First-principles data

Calculations on BaMgPH (space group P3m1) with hybrid DFT (HSE06) yield a mean atomic volume of 21.1 A^3/atom.
Calculations on Ce$_{2}$Se$_{2}$BrCl (space group P-4m2) (1 + 1 superlattice) with SevenNet-l3i5 (machine-learned potential) yield a heat of formation of -1.86 eV/atom.
Calculations on Ni$_{4}$BC (space group P-6m2) (1 + 1 superlattice) with HSEsol yield a computed energy band gap of 0.00 eV.
With r2SCAN+D3(BJ), we obtain for a 2D sheet of SiP (two layers, turned 180°, P over a hollow) an electron affinity (EA) of 4.54 eV.
Calculations on TaTiCo$_{2}$Pt$_{2}$Al$_{2}$ (space group Pmm2) (1 + 1 superlattice) with WC (remark: doubtful: it includes the strain energy of another functional's geometry) yield a heat of formation of -0.56 eV/atom.
Calculations on YCoFeSiGe (space group P-4m2) (1 + 1 superlattice) with PET-OMat-S (machine-learned potential) yield a mean atomic volume of 15.4 A^3/atom.
In the lab, AgAlS2 (I-42d) shows a band gap of 3.13 eV (single crystal, room-temperature gap). Calculations on AgAlS$_{2}$ (space group P3m1) with TPSS yield a computed energy band gap of 1.94 eV.
With DFT (r2SCAN), we obtain for TaTiNbMo$_{3}$ (space group P2/m) (1 + 1 superlattice) a N(E) within ~0.4 eV of E$_{F}$ of 0.941 states/eV per atom.
With PET-OMAD-S (machine-learned potential), we obtain for MgZn3Hg2TeSSe4 (space group Cm) (superlattice with 2/2 periodicity) a mean atomic volume of 25.3 A^3/atom.
As measured, SnSe2 (P-3m1) has a band gap of 1.02 eV. Calculations on SnSe$_{2}$ (space group I-42d) with DD-RSH-CAM yield a computed energy band gap of 2.65 eV.
Calculations on Ti$_{4}$Ir (space group I4/m) with DFT-LDA (remark: doubtful: it includes the strain energy of another functional's geometry) yield a heat of formation of -0.45 eV/atom.
Calculations on CdHgSeS (space group R3m) (1 + 1 superlattice) with SCAN+rVV10 yield a heat of formation of -0.32 eV/atom.
In experiments on Ni2B (I4/mcm), the formation enthalpy is -63.8 kJ/mol (tetragonal, 298 K). With r2SCAN-L, we obtain for Ni2B (space group I4/mcm) (remark: doubtful: it includes the strain energy of another functional's geometry) a heat of formation of -0.26 eV/atom.
Calculations on MnFe$_{3}$ (space group P4/mmm) with DFT (PBEsol) yield an a of 2.776 Å, a c lattice constant of 5.647 Å, a ρ of 8.488 g/cm^3, a mean NN distance of 2.415 Å and a mean Fe–neighbor distance (8 nearest neighbors) of 2.420 Å.
With DFT (PBEsol), we obtain for Ir$_{3}$NiAu (space group P2/c) (2 + 2 superlattice) a mean atomic volume of 14.0 A^3/atom.
With SevenNet-0 (machine-learned potential), we obtain for Y$_{4}$O (space group C2/c) a heat of formation of -1.21 eV/atom.